Computed values

When NbSi (space group Fm-3m) is calculated with PET-OMAD-S (machine-learned potential), the average volume per atom is 17 Å³/atom.
We ran SevenNet-0 (machine-learned potential) on Si2CGe (space group Pmn21) and found that its average volume per atom is 15 Å³/atom.
When TaAsO (space group P21/c) is calculated with MACE-MPA-0 (machine-learned potential), the average volume per atom is 16 Å³/atom.
When Bi2Te3 (space group R-3m) is calculated with PBE+D4, the average volume per atom is 34 Å³/atom. As measured, it has a volume of 33.87 Å³/atom (diffraction).
We ran rVV10 on PbSn2Ge5Te2Se6 (space group Cm) and found that its average volume per atom is 28 Å³/atom.
When hexagonal BaCl2 is calculated with r2SCAN, the average volume per atom is 29 Å³/atom. Experimentally, BaCl2 (Fm-3m) has a volume of 32.95 Å³/atom (diffraction).
When Ba3Zn3As2TeO14 (space group P321) is calculated with PBE+D3, the average volume per atom is 16 Å³/atom.
We ran PBE on Pb2ZrTiO6 (space group Amm2) and found that its average volume per atom is 14 Å³/atom.
When Al2Ga2InSb5 (space group Imm2) is calculated with PBE, the average volume per atom is 31 Å³/atom.
We ran rev-vdW-DF2 on h-GaTe and found that its average volume per atom is 31 Å³/atom. As measured, GaTe (C2/m) has a volume of 29.94 Å³/atom (diffraction).
When Ni4PtRuSi6 (space group I-42m) is calculated with PET-OMat-S (machine-learned potential), the average volume per atom is 14 Å³/atom.
When ZnMgO2 (space group Pmn21) is calculated with rigid-ion Morse (force field), the average volume per atom is 12 Å³/atom.
We ran SevenNet-l3i5 (machine-learned potential) on TaWTi6C8 (space group P2/m) and found that its average volume per atom is 10 Å³/atom.
When Fe2NiO3 (space group I4/mmm) is calculated with PBE, the average volume per atom is 10 Å³/atom.
We ran AM05 on cubic perovskite TiSrO3 and found that its average volume per atom is 12 Å³/atom. Measurements on it find a volume of 11.85 Å³/atom (diffraction).
When rocksalt BaTe is calculated with PBEsol, the average volume per atom is 42 Å³/atom. Experiment gives it a volume of 42.62 Å³/atom (diffraction).